| crystal | space group | case | method | remark | result | expt. |
|---|---|---|---|---|---|---|
| Rb2ZrCl4Br2 | I4/m | (1 0 1) face, 6.0 Å film | HSE12 | - | calculated energy gap 5.1 eV | bulk Rb2ZrCl4Br2 (alloy, Fm-3m): optical gap = 3.78 eV (optical band gap) |
| Ra2YMoO6 | Fm-3m | (110) surface, 8.9 Å film | HISS | doubtful: it includes the strain energy of another functional's geometry | surface energy 1.1 J m-2 | - |
| ordered Ge0.625Si0.375 | P-4m2 | neutral Si-site vacancy (V_Si) (next to 2 Ge and 2 Si), 32-atom cell, Ge-rich | PET-OMAD-S (machine-learned potential) | - | energy of formation 2.7 eV | - |
| WO2Cl2 | - | nanosheet | hybrid DFT (HSE06) | - | electron affinity χ 5.8 eV | - |
| MoCo2Ni | I4/mmm | - | vdW-DF-cx | - | electronic DOS in a window of about ±0.4 eV centered on the Fermi energy 1.200 states/eV per atom | - |
| Ba2CuZn | P63/mmc | (10-10) face, 7.7 Å film | DFT-PBEsol | doubtful: the k-mesh, or the interpolation on it, may be too coarse | work function φ 2.7 eV | - |
| beta-Ti3Au | Pm-3n | Ag-for-Ti substitution (Ag_Ti), 1 in 24 | SOGGA | doubtful: it includes the strain energy of another functional's geometry | substitutional energy 1.1 eV | - |
| beta-MgMoO4 | C2/m | Sn substituting for Mo (site 2 of 2), 1 in 4 | DFT (r2SCAN) | - | total magnetic moment per cell 2 μB; largest on-site spin moment 0.678 μB | - |